Calculated properties

[HSE06 hybrid DFT] monoclinic digallium triselenide: calculated band gap = 2.10 eV [experiment: band gap 2.28 eV (optical absorption edge)]
[HSE06 hybrid DFT] Ni5GeSn (P4/mmm): calculated band gap = 0.00 eV
[HSE06 hybrid DFT] antiperovskite Mg3NAs (Pm-3m), at 10 GPa: calculated band gap = 2.30 eV
[RS-DDH] scheelite-type yttrium vanadate: calculated band gap = 4.67 eV [experiment: YVO4 (zircon, I41/amd): band gap 3.8 eV (single crystal, optical absorption and reflectance)]
[HSE06 hybrid DFT] Cu2Mo (Cmcm), on the lattice of TiCu2: calculated band gap = 0.00 eV
[r2SCAN+rVV10] InGeCrF6 (P3), -1.5% uniaxial strain along [11-20] (remark: doubtful): calculated band gap = 2.64 eV
[HSE03+SOC] NiCoGeSi (Pmn2_1), on the lattice of IrNiGeSi: calculated band gap = 0.00 eV
[r2SCAN+rVV10] Cd2BeS2Te (I-4m2): calculated band gap = 1.06 eV
[HSE06 hybrid DFT] IrRuSrO6 (P312) (remark: doubtful): calculated band gap = 1.51 eV
[DFT (PBEsol)] FeCu (Cmmm): calculated band gap = 0.00 eV
[CAM-B3LYP] Zn2HgCd3Te6 (P3m1): calculated band gap = 3.35 eV
[HSE06 hybrid DFT] MgGeAs2 (I-42d): calculated band gap = 1.50 eV